Calculated properties

PBEsol predicts that InGaN2 (space group R3m) (+1% uniaxial strain along [0001]) (remark: doubtful: the gap is so narrow that the bands may be crossed or inverted) has a computed VBM–CBM gap of 0.14 eV. In experiments on In0.5Ga0.5N (alloy, wurtzite, P63mc), the band gap is 1.75 eV (film, 295 K, optical absorption).